Calculated properties

PdSeS [P2₁2₁2₁], V_{S}⁰ defect, relative to the pure elements, supercell of 24 atoms | LAK (remark: doubtful: it includes the strain energy of another functional's geometry) | formation enthalpy: 1.42 eV
CSi₃ [R3m], P_{Si} defect (next to 3 C), substitution level 1/21 | DFT (PBE) | substitutional energy: 1.03 eV
SnPbS2 [P4/mmm], (110) surface, 5.9 Å film | SevenNet-l3i5 (machine-learned potential) | surface formation energy: 0.05 J/m²
TiSiN₂O [Cc], (010) surface plane, t_film = 11.6 Å | TPSS | E_vac − E_VBM: 5.16 eV
Li₄As₃PSe₈ [Cm] | DFT (PBEsol) | average bond length from As to its 3 closest atoms: 2.504 Å | average bond length from P to its 3 closest atoms: 2.353 Å
Y2Sc3N5 [C2/m], (100) surface, 9.5 Å film | DFT (LDA) | EA: 2.83 eV
PtSeTe [P3m1], (112̄0) surface plane, t_film = 9.8 Å | DFT (PBEsol) | mean nearest-neighbour (NN) spacing: 2.496 Å | film thickness t from the outermost nuclear positions: 7.501 Å | minimum interatomic distance: 2.428 Å
OsRuP4 [P21/c] | DFT (PBEsol) | average electron effective mass: 0.73 m_e
cesium potassium thallium oxide CsK₃Tl₄O₄ [P1] | DFT (r2SCAN) | static ε_r: 9.9
intermetallic RhCo [R3̄m], (101̄0) surface plane, t_film = 5.3 Å | PET-OMat-S (machine-learned potential) | surface formation energy: 2.23 J/m²
indium gallium aluminum phosphide In₂GaAlP₄ [R3m] | DFT (LDA) | calculated largest E_g near the Fermi energy: 0.654 eV | calculated E_LUMO − E_HOMO: 0.654 eV; vs measured: Al0.25Ga0.25In0.5P (alloy, F-43m): band gap = 2.25 eV (disordered alloy, at direct-indirect crossover composition)
PbSnSSe [P3m1] | DFT (PBE) (remark: doubtful: it includes the strain energy of another functional's geometry) | enthalpy of formation: -0.41 eV/atom
trigonal FeGa₂S₄, freestanding sheet, 2-layer-thick film | rev-vdW-DF2 | density of states N(E) averaged over approximately E_F ± 0.2 eV: 0.609 states/eV per atom | DOS spin polarization near E_F: -47.71 % | max. atomic spin moment m_s: 3.228 Bohr magnetons
MgCd2ZnO4 [Amm2] | r2SCAN+rVV10 | cell volume per atom: 14.4 Å³/atom
SnSSe [P3m1], freestanding sheet, 2-layer-thick film | LAK | calculated band gap: 1.36 eV; vs measured: SnSSe (alloy, P-3m1): band gap = 1.59 eV (nanostructure, diffuse reflectance)
lead cadmium telluride PbCdTe₂ [R3̄m], (112̄0) surface plane, t_film = 8.8 Å | DFT (PBEsol) | calculated band gap: 0.52 eV
indium gallium aluminum arsenide InGaAlAs₃ [P1], Hg_{Al} defect (site 1 of 2), substitution level 1/4 | DFT (LDA) (remark: doubtful: it includes the strain energy of another functional's geometry) | substitutional energy: 1.76 eV
scandium aluminum nitride Sc₃Al₂N₅ [Immm], (010) surface plane, t_film = 4.4 Å | DFT (LDA) | E_vac − E_VBM: 4.17 eV
lithium tantalum niobium oxide Li₂TaNbO₆ [R3], Li_{Ta}⁰ defect, periodic cell with 40 atoms | DFT (r2SCAN) | calculated largest E_g near the Fermi energy: 2.082 eV | calculated E_LUMO − E_HOMO: 0.000 eV
MgHgSe2 [R3m] | rVV10 (remark: doubtful: it includes the strain energy of another functional's geometry) | enthalpy of formation: -0.67 eV/atom
yttrium gallium scandium nitride YGa₂ScN₄ [P4̄2m] | DFT (PBEsol) | calculated band gap: 1.25 eV
AlAg3 [Pm-3m] | MACE-MPA-0 (machine-learned potential) | enthalpy of formation: -0.05 eV/atom
Be₄Se₃S [P4̄3m] | DFT (r2SCAN) | average electronic part of the relative permittivity: 5.423 | directionally averaged long-wavelength refractive index: 2.329 | optical anisotropy Δn (n_e − n_o): 0.000
zinc phosphide ZnP₂ [P4₁2₁2], (001) surface plane, t_film = 4.6 Å | HSE06@PBE | calculated band gap: 2.25 eV; vs measured: bulk ZnP2 (P41212): band gap = 2.14 eV (300 K, indirect absorption edge)
Ba2TiSnO6 [Fm-3m], In substituting for Sn, 1 in 4 | DFT (PBE) | lattice parameter along the a axis: 8.229 Å | average distance from the dopant site to its 6 nearest neighbors: 2.179 Å | ΔV/V (per-atom volumes): 1.163 %
Pt₂GeSi, (100) slab, thickness ≈ 8 Å, indexed as {110} in the underlying tetragonal cell, Ta substituted for the outermost Ge | PW91 | work function Φ: 4.74 eV
Zr₂S₃Te [P3m1] | r2SCAN+D3(BJ)-ATM+SOC | density of states N(E) averaged over approximately E_F ± 0.4 eV: 0.422 states/eV per atom
copper tin sulfide Cu₂SnS₃ [Cc], (010) surface plane, t_film = 11.6 Å | HSEsol (remark: doubtful: the cells may differ in a second way, such as a distortion that only some of them made, so their differences needn't come from the stated change) | calculated band gap: 0.36 eV
2H-ZnSe, (101̄0) surface plane, t_film = 14.0 Å | DFT (PBE) | calculated band gap: 1.55 eV; vs measured: bulk ZnSe (wurtzite, P63mc): band gap = 2.8 eV
wurtzite InSb, (112̄0) surface plane, t_film = 4.6 Å | hybrid DFT (HSE06) | E_vac − E_VBM: 5.42 eV; vs measured: InSb (F-43m): ionisation energy = 4.8 eV (photoemission threshold)
intermetallic Sr₂Bi [I4/mmm], (100) surface plane, t_film = 5.0 Å | DFT (PBEsol) | E_vac − E_VBM: 2.38 eV
platinum sulfide PtS₂ [P3̄m1], freestanding sheet, 3-layer-thick film | PBE+D3(BJ) | mean nearest-neighbour (NN) spacing: 2.389 Å | z_max − z_min of the atomic positions: 11.92 Å | mean interlayer spacing ⟨d⟩: 4.735 Å